PET-OMAD-S (machine-learned potential) gives trigonal TaSiC2 [P3m1, no. 156] a formation energy of 0.07 eV atom⁻¹. r²SCAN predicts that orthorhombic SiO2 [C222_1, no. 20] ((100) in-plane biaxial strain of -1.5%) has a calculated minimum direct band gap of 6.396 eV. Experimentally, unstrained SiO2 (P42/mnm) has an optical gap of 8.75 eV (single crystal, 290 K, optical absorption threshold). PET-MAD-S 1.6 (machine-learned potential) predicts that rhombohedral In4S3Se3 [R32, no. 155] ((10-10) in-plane biaxial strain of -1.2%) has a ΔE vs. the undeformed cell of 1.996 meV per atom and an avg. in-plane stress (+ = tension) of -1.140 GPa. GGA-PBEsol gives trigonal AlIn3SbAs3 [P3m1, no. 156] (remark: without LO-TO splitting) a highest optical phonon frequency at Γ of 298 1/cm. GGA-PBE gives orthorhombic In9Co4Y11 [Cmmm, no. 65] a formation energy of -0.46 eV atom⁻¹. GGA-PBEsol predicts that rhombohedral Ni2TiBaSb2 [R3m, no. 160] (-1% [0001] uniaxial strain) has an average lateral strain of 0.268 %. PBE+D3(BJ) predicts that CuPt-ordered GaInP2 [R3m, no. 160] (remark: without LO-TO splitting) has a highest optical phonon frequency at Γ of 354 1/cm. As measured, GaInP2 (alloy, F-43m) has a highest zone-centre phonon of 372 cm⁻¹ (infrared transmission). PBE+U gives KLi4VO5 [P-1] a volume of 10.8 Å3/atom. GGA-PBE gives cubic SnPdMgLi [F-43m, no. 216] a lowest optical-branch frequency at the BZ center (negative for an imaginary mode) of 121.9 1/cm. HSE gives orthorhombic SiGe [Imm2, no. 44] a calculated energy gap of 0.99 eV. In experiments on Si0.5Ge0.5 (alloy, amorphous), the optical gap is 1.45 eV (film, hydrogenated a-Si,Ge:H, about 50 at.% Ge, glow discharge, Tauc plot). GGA-PBEsol gives orthorhombic TiNb2HfO8 [Cmm2, no. 35] ((010) in-plane biaxial strain of +1.5%) a longest Nb bond length in the first coordination shell of 2.062 Å and an out-of-plane strain ε_⊥ for the (010) orientation of -0.596 %. GFN1-xTB (tight binding) gives monoclinic Pb4SSe2Te [Cm, no. 8] a lowest optical-branch frequency at the BZ center (negative for an imaginary mode) of 25.17 1/cm. DFT-LDA predicts that Ge2SSe [Pmn21] has an energy difference ΔE with respect to the Pm ordered configuration of 0.885 meV per atom. GGA-PBEsol predicts that trigonal Zn2CdMg3O6 [P3m1, no. 156] (P = 7.5 GPa) has a calculated minimum direct band gap of 1.758 eV. r²SCAN predicts that orthorhombic NiCoWMn [Fmmm, no. 69] has a volume of 11.6 Å3/atom. MACE-MPA-0 (machine-learned potential) gives tetragonal CrTiN2 [P4/mmm, no. 123] (remark: without LO-TO splitting) a highest optical phonon frequency at Γ of 415 1/cm. r2SCAN+rVV10 predicts that WSSe [P-6m2] has a calculated minimum direct band gap of 1.090 eV. Experimentally, WSSe (alloy, P63/mmc) has an optical gap of 1.77 eV (1 layer, micro-photoluminescence peak). GGA-PBEsol gives Sn2ZrTiO6 [Pmm2] (remark: doubtful) an average electron effective mass of 0.32 m₀. PET-OMat-S (machine-learned potential) predicts that tetragonal Ni3Pt3FeV [P-4m2, no. 115] (remark: without LO-TO splitting) has a highest optical phonon frequency at Γ of 240 1/cm. GGA-PBEsol gives trigonal Zn6SSe5 [P3m1, no. 156] an average electron effective mass of 0.10 m₀. PW91 gives trigonal MoWN2 [P-3m1, no. 164] (remark: doubtful: it includes the strain energy of another functional's geometry) a formation energy of -0.34 eV atom⁻¹. SevenNet-l3i5 (machine-learned potential) predicts that tetragonal Zr2PbBaO6 [P4/mmm, no. 123] has a bulk modulus B of 149 GPa. MACE-MPA-0 (machine-learned potential) gives a free-standing 2D crystal of ReSSe an average in-plane Young's modulus of the sheet of 33.83 N/m. PET-OMAD-S+D3(BJ) (machine-learned potential) predicts that trigonal GaIn3Te2Se2 [P3m1, no. 156] ((0001) in-plane biaxial strain of +0.8%) has a volume of 29.2 Å3/atom.